Computed values

## tetragonal ordered Mg0.5Zn0.5O (space group P4/mmm), -1.5% uniaxial strain along [110]
LDA results
strain energy: 1.491 meV/atom
uniaxial normal stress (compression negative): -3.541 GPa

## tetragonal KF2 (space group I4/mmm)
vdW-DF3-opt2 results
V/N: 16.1 A^3/atom

## CsCuSe (space group Cmcm)
LDA results
remark: without LO-TO splitting
highest phonon wavenumber at q = 0 (without LO–TO splitting): 348 cm⁻¹

## orthorhombic Ti2VMoN2 (space group Imm2), -2% uniaxial strain along [001]
r2SCAN results
remark: without LO-TO splitting
highest phonon wavenumber at q = 0 (without LO–TO splitting): 655 cm⁻¹

## cubic ZrRuPdGa (space group F-43m)
WC results
electronic DOS in a window of about ±0.2 eV centered on the Fermi energy: 0.680 states/eV per atom
avg. Fermi velocity vF: 3.835 10⁵ m/s

## NbWMo4 (space group P-1)
HSE06 results
calculated bandgap: 0.00 eV

## Ag3Co (space group I4/mmm)
LDA (VWN) results
remark: not the ground state
electronic DOS in a window of about ±0.2 eV centered on the Fermi energy: 1.580 states/eV per atom
avg. Fermi velocity vF: 1.734 10⁵ m/s
spin polarisation near the Fermi level: -82.03 %
max. atomic spin moment ms: 1.694 μ_B

## monoclinic Nb4C2SeSTe2 (space group Cm), +0.5% biaxial strain in the (100) plane
optPBE-vdW results
electronic DOS in a window of about ±0.2 eV centered on the Fermi energy: 0.182 states/eV per atom

## trigonal La2CN2O2 (space group P-3m1)
DD-PBE0 results
calculated lowest direct bandgap: 5.841 eV

## rhombohedral NaLi2MoF6 (space group R-3)
TASK results
max. atomic spin moment ms: 2.713 μ_B

## InBi (space group P4/nmm), +1.5% shear strain between [100] and [001]
PET-OMat-S (machine-learned potential) results
lowest optical phonon frequency at Γ (imaginary shown as negative): 31.20 cm⁻¹

## ZnMoO4 (space group C2/c)
PBEsol results
V/N: 11.3 A^3/atom
experiment: ZnMoO4 (P-1): volume 14.27 Å³/atom (diffraction)

## Nb3V3Ir2 (space group R32)
r2SCAN results
electronic DOS in a window of about ±0.4 eV centered on the Fermi energy: 0.768 states/eV per atom
highest Gamma-point phonon wavenumber of the calculated cell: 327.2 cm⁻¹
alloy formation enthalpy from the Pm-3n parent compounds Nb3Ir and V3Ir: 48.35 meV/atom

## tetragonal Mg2YSi2 (space group P4/mmm), -1.6% biaxial strain in the (001) plane
r2SCAN results
electronic DOS in a window of about ±0.2 eV centered on the Fermi energy: 0.326 states/eV per atom
strain energy: 5.691 meV/atom
average in-plane stress (tensile positive): -2.874 GPa

## zinc-blende MgSe (space group F-43m), +2.4% biaxial strain in the (111) plane
LDA results
strain energy: 7.506 meV/atom
average in-plane stress (tensile positive): 1.998 GPa

## tetragonal CeAgO (space group P4/nmm)
MACE-MPA-0 (machine-learned potential) results
second-order elastic constant C44: 21.62 GPa
Poisson's ratio from the Hill-averaged bulk and shear moduli: 0.291
polycrystalline longitudinal elastic wave velocity vl: 3.810 km s⁻¹
transverse wave speed cT in a polycrystalline solid: 2.068 km s⁻¹
θD from elastic constants: 251.7 K

## InGa4Al2P7 (space group R3m)
PBEsol results
me*: 0.39 m0

## monoclinic HfMnAu4 (space group C2/m)
HSE06 results
V/N: 17.9 A^3/atom

## tetragonal Ti4V4C3N (space group I4mm)
PBEsol results
electronic DOS in a window of about ±0.4 eV centered on the Fermi energy: 0.693 states/eV per atom
G_VRH: 133.1 GPa
Young's modulus (Voigt–Reuss–Hill average): 333.8 GPa
second-order elastic constant C11: 450.3 GPa
second-order elastic constant C12: 114.9 GPa
second-order elastic constant C13: 134.2 GPa

## trigonal Ta2ZrV2N5 (space group P3m1), on the lattice of Ta2NbV2N5
WC results
electronic DOS in a window of about ±0.2 eV centered on the Fermi energy: 0.247 states/eV per atom

## KSrSb (space group P63/mmc)
PET-OMAD-S (machine-learned potential) results
second-order elastic constant C44: 19.27 GPa
Poisson's ratio from the Hill-averaged bulk and shear moduli: 0.229
polycrystalline longitudinal elastic wave velocity vl: 3.473 km s⁻¹
transverse wave speed cT in a polycrystalline solid: 2.060 km s⁻¹
θD from elastic constants: 209.9 K

## AgSO4 (space group P-1), +3% biaxial strain in the (010) plane
r2SCAN results
length of lattice vector a: 4.856 Å
lattice parameter b: 4.726 Å
lattice parameter c: 8.458 Å
mass per unit volume: 4.001 g/cm3
avg. NN distance rNN: 1.594 Å
smallest first-neighbour distance of sulfur: 1.470 Å

## beta-Ga2O3 (space group C2/m), -0.8% uniaxial strain along [100]
PBEsol results
V/N: 10.5 A^3/atom
experiment: unstrained Ga2O3 (C2/m): volume 10.44 Å³/atom (273 K, diffraction)

## epsilon-InSe, at 6 GPa
rev-vdW-DF2 results
V/N: 25.9 A^3/atom